Calculated properties

According to r2SCAN+rVV10, Zn2SeS (P3m1) has a net magnetization of 0.00 Bohr magnetons per atom. In experiments on CaSnO3 (Pnma), the band gap is 4.4 eV (orthorhombic perovskite). At the DFT-HSE06 level, perovskite calcium tin oxide shows a computed VBM–CBM gap of 4.18 eV. According to a model fitted to full electron-phonon transport (PBEsol, on bands fitted to HSE06's), orthorhombic beryllium silicon nitride (Pna2_1, no. 33) has an optimised power factor S²σ for hole doping (directional mean, model calibrated on full matrix elements) of 41 μW/(cm K²). According to DFT-HSE06, Cs2Cu2TiTe4 (C222, no. 21) has a computed Eg (direct) of 2.01 eV. At the r2SCAN+rVV10 level, VSbO5 (C2/c, no. 15) shows a calculated density of 4.25 g/cm3, an energy relative to competing phases of -12 meV atom⁻¹ and a cohesive energy of 5.15 eV atom⁻¹. According to DFT-HSE06, Sr3TaAs3O (Pnma, no. 62) has a computed VBM–CBM gap of 1.85 eV. According to G0W0@r2SCAN, MgIr2 (Cmcm, no. 63) (start: r²SCAN) has a G0W0 electron lifetime at 2 eV of 4.3 fs, an electron IMFP at 2 eV (G0W0) of 2.7 nm, a G0W0 hole lifetime at 2 eV of 2.9 fs, a hot-hole inelastic mean free path λh at 2 eV from one-shot GW of 1.0 nm and an electron IMFP at 5 eV (G0W0) of 1.7 nm. According to MPB, on r2SCAN with the gap of HSE06, CaBi2Te4 (R-3m, no. 166) (remark: the shortest wavelength that was tried) has a shortest wavelength with anomalous dispersion in a waveguide of 878 nm. According to r2SCAN+rVV10, Li4Hg3Pb (P4/mmm, no. 123) has an elastic shear modulus of 20 GPa and a Young's modulus (Y) of 51 GPa. At the DFT-r2SCAN level, Tm5Ti3N8 (R-3m) shows an elastic shear modulus of 165 GPa and a Young's modulus (Y) of 395 GPa. At the DFT-r2SCAN level, the (10-11) surface of CoAs2O6 (P-31m, no. 162) shows a surface energy per unit area of 1.03 J m⁻². At the r2SCAN+rVV10 level, the (11-20) surface of ordered Mg0.5Hg0.5Te (R3m, no. 160) shows a surface energy per unit area of 0.36 J m⁻². At the r2SCAN+DMFT at 600 K with a fixed double counting level, Zr3Co8Ga (R3m, no. 160) shows a sensitivity of the electrical resistivity to a factor-of-ten decrease in the assumed scattering rate of 72 %. At the DFT-r2SCAN level, the (113) surface of W3Al8 (C2/m) shows a WF of 4.47 eV. As measured, LaAs (Fm-3m) has a cohesive energy of 1039 kJ/mol, or 5.384 eV per atom (heats of formation). According to DFT-r2SCAN, B1 lanthanum arsenide has a calculated density of 5.96 g/cm3, an energy relative to competing phases of -270 meV atom⁻¹ and a cohesive energy of 5.24 eV atom⁻¹. At the r2SCAN+U level, MnCr(PO4)2 (P2_1/m, no. 11) shows a calculated density of 3.74 g/cm3 and an energy relative to competing phases of 26 meV atom⁻¹. At the r2SCAN+D4 level, IO3 (diiodine hexaoxide) (P-1, no. 2) shows an elastic shear modulus of 20 GPa and a Young's modulus (Y) of 53 GPa. According to DFT-r2SCAN, Mg2Pd2Ga (Immm, no. 71) has a calculated density of 6.37 g/cm3, an energy relative to competing phases of 31 meV atom⁻¹, a cohesive energy of 3.51 eV atom⁻¹ and a density of states at the Fermi level of 0.34 per eV per atom. When FePd (P4/mmm) is measured, the ordered moment is 3.01 μB (for Fe, extrapolated from room temperature to 0 K, by neutron diffraction). When FePd (tetragonal, P4/mmm) is measured, the saturation magnetisation is 1.39 T. At the OFR2 level, L10 FePd (P4/mmm) shows a max. atomic moment of 3.03 Bohr magnetons, a spontaneous magnetization of 1.44 T, an absolute value of the spin polarization at EF of 57 % and an energetic preference for ferromagnetism over the lowest-lying alternative ordering of 76 meV per magnetic atom. According to r2SCAN+rVV10, the (10-2) surface of Ba6BiP3 (P2_1/m, no. 11) (remark: perhaps lowered by a distortion) has a surface energy per unit area of 0.64 J m⁻². At the r2SCAN, calibrated level, Y2FeCrO6 (P2_1/c, no. 14) shows a Fe-57 chemical isomer shift of 0.50 mm/s. At the Boltzmann equation in r2SCAN level, FeSi-type ruthenium monosilicide (P2_13, no. 198) shows a fraction of the phonon thermal conductivity carried by interband tunneling at room temperature (r2SCAN BTE) of 1.05 %, a lattice thermal conductivity anisotropy ratio κ_max/κ_min at room temperature (BTE, r2SCAN) of 1.00, a lowest directional κL at room temperature (r2SCAN, phonon BTE) of 16.02 W/(m K), a mean relative phonon linewidth at room temperature (r2SCAN) of 0.7 % and a directionally averaged lattice thermal conductivity κL at room temperature from the r2SCAN phonon BTE of 16.02 W/(m K). At the HSE06+D3 level, Li6WN4 (P42/nmc) shows a computed Eg (direct) of 4.52 eV, a calculated density of 4.62 g/cm3 and an energy relative to competing phases of -244 meV atom⁻¹. According to DFT-r2SCAN, hexagonal lanthanum oxysulfide has a bulk modulus B0 of 104 GPa. According to DFT-r2SCAN, Ba3Ir2O9 (R-3c) has a formation energy per atom of -1.91 eV atom⁻¹. At the r2SCAN's bands with HSE06's correction to the gap (with spin-orbit coupling) level, SrLa2O4 (Fd-3m, no. 227) (temperature: 900, carriers: electrons, doping: 19) shows a computed E_gap with SO coupling of 5.12 eV. At the r2SCAN, with HSE06's ε∞ level, K4MnO4 (P-1, no. 2) shows a highest zone-centre phonon wavenumber with the longitudinal-optical (LO) correction of 737 cm-1 and a static birefringence of 0.209. According to r2SCAN+rVV10, Ba3BiO (Pm-3m, no. 221) has a computed VBM–CBM gap of 0.00 eV. According to DFT-r2SCAN, PmTiO3Cl (C2/m) has a max. principal κL (300 K, BTE, r2SCAN) of 3.18 W/(m K). At the r2SCAN+rVV10 level, ordered Mg0.25Cd0.25Zn0.5Se (I-4, no. 82) shows a net magnetization of 0.00 Bohr magnetons per atom. According to DFT-HSE06, Li5InS4 (P2_1/m, no. 11) has a computed VBM–CBM gap of 3.53 eV. According to DFT-r2SCAN, the (211) surface of B2 ScCo has a surface energy per unit area of 2.12 J m⁻².